First-principles data

formula  symmetry  case  functional  cell volume per atom [Å^3/atom]  experiment
PbSnF<sub>8</sub>  Pmma  -  r2SCAN+rVV10  12  -
Lu<sub>2</sub>Co<sub>4</sub>B<sub>4</sub>C<sub>2</sub>H  Amm2  spin-restricted  r²SCAN  10  -
NaBiO3  C2/m  -  r2SCAN+rVV10  15  NaBiO3 (R-3): volume 14.31 Å³/atom (diffraction)
aluminum oxybromide  Pmmn  -  HSE06+D3  16  -
Ga2TeSe  P-3m1  -  vdW-DF-cx  27  -
La<sub>3</sub>Cu<sub>2</sub>Si<sub>4</sub>  P-62m  -  r²SCAN  21  -
ZrTi<sub>2</sub>Al  Cmcm  -  r²SCAN  18  -
Ni<sub>3</sub>Cu<sub>2</sub>Be<sub>5</sub>Ga<sub>2</sub>  I4mm  -  r²SCAN  10  -
Na<sub>3</sub>MoO<sub>3</sub>N  Pmn2<sub>1</sub>  -  r²SCAN  16  volume 15.96 Å³/atom (diffraction)
BaRe<sub>2</sub>P<sub>2</sub>  I4/mmm  -  r²SCAN  20  -
Be<sub>2</sub>Al<sub>3</sub>As<sub>3</sub>I<sub>4</sub>  C222<sub>1</sub>  -  HSE06+D3  26  -
TlHf<sub>2</sub>Te<sub>4</sub>  P-3m1  -  r2SCAN+rVV10  30  -
Zr<sub>3</sub>ICl<sub>2</sub>  C2/m  -  optB86b-vdW  25  -
Ca2MgO2Br2  I4/mmm  -  r2SCAN+rVV10  18  -
LaZnGa  Pnma  -  r²SCAN  23  -
LuZr<sub>2</sub>Mo<sub>6</sub>  P-3m1  -  GGA-PBE  19  -
Ho<sub>2</sub>RuPt  I4/mmm  -  r²SCAN  20  -
Y<sub>2</sub>ThPd  Pnma  -  r²SCAN  29  -
Y3Ni4Si4  I4/mmm  -  r²SCAN  16  -
Ba<sub>2</sub>ZnN<sub>2</sub>  I4/mmm  -  r2SCAN+rVV10  22  volume 22.51 Å³/atom (diffraction)
NbAu5Cd  Cm  -  r²SCAN  18  -
antiperovskite Ni<sub>3</sub>CdC  -  -  GGA-PBEsol  11  -
Re2ZnAl2Si  P4mm  -  r²SCAN  14  -
cadmium metaborate  P6<sub>3</sub>  -  r²SCAN  9  -